Computed values

Formula	Space group	System	Functional	Volume [Å³ per atom]	experimental value
Pb5SnS3TeSe2	Cm	-	r²SCAN	29	-
ZrScCu2Si2	P21/m	-	r²SCAN	16	-
Ni3N	P6322	-	vdW-DF3-opt2	10	-
fcc Ir	Fm-3m	-	r²SCAN	14	volume 14.15 Å³/atom (diffraction)
carbon disulphide (CS2)	Cmce	-	r²SCAN+D3(BJ)	26	-
Cu2ThSb2	P-3m1	(0001) biaxial strain, ε = +1.5%	PBEsol	23	-
stannite CCdTS	I-42m	[110] axis strained uniaxially by +1%	PBEsol	21	-
ZnSnGePAs	P1	-2% biaxial strain in the (001) plane	LDA	20	-